GeS₂ (I4̄2d), Zn at the Ge position, 1 out of 10 by DFT-HSE06 -> calculated widest gap near the Fermi level 2.901 eV, calculated gap between filled and empty levels 0.098 eV, net spin moment of the cell 2 μB, largest spin moment on one atom 0.286 μB; vs measured: undoped GeS2 (amorphous): optical gap = 3.07 eV (298 K, Tauc gap)
Hf₂CuGe₂ (C2/m) by DFT-HSE06 (remark: doubtful: it includes the strain energy of another functional's geometry) -> formation energy -0.6 eV per atom
ordered BaAg₂Ga₁.₅Al₀.₅ (C222), Cu at the Ag position (site 1 of 3), 1 out of 12 by DFT-HSE06 (remark: doubtful: the cells may differ in a second way, such as a distortion that only some of them made, so their differences needn't come from the stated change) -> density of states within about 0.4 eV of the Fermi level 0.472 states/eV per atom
CrPS₄ (C2/m) by DFT-HSE06 -> calculated band gap 2.0 eV; vs measured: optical gap = 1.4 eV (optical absorption edge)
Ca₄ZnSn₂ (R3̄m), neutral vacancy on the Ca sublattice (5-fold site), 28-atom cell, μ_i = μ_i(pure element) by DFT-HSE06 (remark: doubtful: it includes the strain energy of another functional's geometry) -> formation energy 1.5 eV
(100) Hf₂RuSi₂ surface (P4/mbm), film thickness 18.8 Å by r2SCAN+SOC (remark: doubtful: it includes the strain energy of another functional's geometry) -> surface energy 2.5 J/m²
Hf2ZrNi2Si3 (C2/m), Ga substituting for Si (next to 1 Hf, 3 Ni, 1 Si and 4 Zr), 8.33% Ga by TM -> density of states within about 0.4 eV of the Fermi level 0.559 states/eV per atom
(112̄0) Ir₂Rh₇ surface (P3̄1m), film thickness 7.0 Å by DFT-r2SCAN (remark: doubtful) -> density of states within about 0.2 eV of the Fermi level 1.446 states/eV per atom
Co₄Ga (I4/m) by DFT-PBEsol -> magnetic moment 1.0 μB per atom
Sr2RhZn (R3m) by MACE-MPA-0 (machine-learned potential) -> bulk modulus 23 GPa
CaHg2 (P6/mmm), neutral Ca vacancy, 36-atom cell, Hg-rich by DFT-HSE06 (remark: doubtful: it includes the strain energy of another functional's geometry) -> formation energy 0.6 eV
Sc₃O (P6₃/mcm) by AM05 -> density of states within about 0.4 eV of the Fermi level 1.101 states/eV per atom
(0001) Nb₂V₃Mo₂ surface (R3̄m), film thickness 18.7 Å by DFT-r2SCAN -> mean distance to the nearest neighbour 2.589 Å, distance between the film's outermost nuclei 17.21 Å, shortest distance between two atoms 2.341 Å
TiTa₃O₆ (R3̄), Cl at the O position (4-fold site), 1 out of 24 by DFT-PBEsol -> largest spin moment on one atom 0.141 μB
SrMg₄ (I4/m) by rev-vdW-DF2 -> density of states within about 0.2 eV of the Fermi level 0.453 states/eV per atom
Zr₂CuAs₄ (P4̄m2), neutral Kr at an interstitial site, 28-atom cell, μ_i = μ_i(pure element) by DFT-HSE06 (remark: doubtful: it includes the strain energy of another functional's geometry) -> formation energy 6.4 eV
Ti6NbMoCo4 (I4/mmm) by DFT-HSE06 -> calculated band gap 0.0 eV
ilmenite-type LiNbO3 (R-3), Ru substituting for Nb, 1 in 8 by DFT-r2SCAN -> net spin moment of the cell 3 μB, largest spin moment on one atom 1.665 μB
(010) CrZrTaC₃ surface (Imm2), film thickness 6.7 Å by r2SCAN+rVV10 -> work function 3.9 eV
Cs₂SrZn₂S₄ (C2/m) by optB88-vdW -> electron effective mass 0.28 electron masses
RaAg₂SnSe₄ (I222) by DFT-HSE06 -> volume 30 Å³ per atom
Ca₆VO₈ (Fm3̄m), Na at the Ca position, 1 out of 12 by DFT-HSE06 -> net spin moment of the cell 1 μB, largest spin moment on one atom 0.479 μB
Y6FeSb2 (P-62m), Pb substituting for Sb, 1 in 6 by DFT (LDA) -> density of states within about 0.4 eV of the Fermi level 1.107 states/eV per atom, net spin moment of the cell 0.003 μB, largest spin moment on one atom 0.003 μB
Hf2Mn3Ga (P63/mmc), (10-10) surface, 4.2 Å film by HSEsol -> density of states within about 0.2 eV of the Fermi level 0.650 states/eV per atom, spin polarisation near the Fermi level 9.00 %, largest spin moment on one atom 4.312 μB
CaMgP₂Se₆ (R3) by r2SCAN+rVV10 -> volume 25 Å³ per atom
monoclinic FeAsO4 (P21/c), Co substituting for Fe, 1 in 8 by r2SCAN+rVV10 (remark: not the ground state) -> net spin moment of the cell 39 μB, largest spin moment on one atom 3.972 μB
AuIn3, (100) film, about 10 Å thick by DFT-HSE06 -> calculated band gap 0.0 eV
Co₂ZrSi₂ (I4/mmm), Pt at the Co position, 1 out of 10 by DFT-PBEsol -> substitution energy -0.1 eV
Tl₃Al₂GaSe₄Te₂ (Cm) by r2SCAN+D3(BJ) -> formation energy -0.4 eV per atom
Pu₂TaRh₉ (P3̄m1) by DFT-PBEsol (remark: doubtful: a missing or small moment may come from starting with too little spin, or none) -> density of states within about 0.4 eV of the Fermi level 2.622 states/eV per atom, energy of mixing from PuRh3 and TaRh3 in the Pm-3m structure 14.54 meV/atom
A15 Nb3Al (Pm-3n), Re substituting for Al, 1 in 8 by DFT-r2SCAN -> density of states within about 0.4 eV of the Fermi level 1.066 states/eV per atom
L12 VRh₃, La at the vanadium position, 1 out of 8 by DFT-HSE06 -> substitution energy 0.9 eV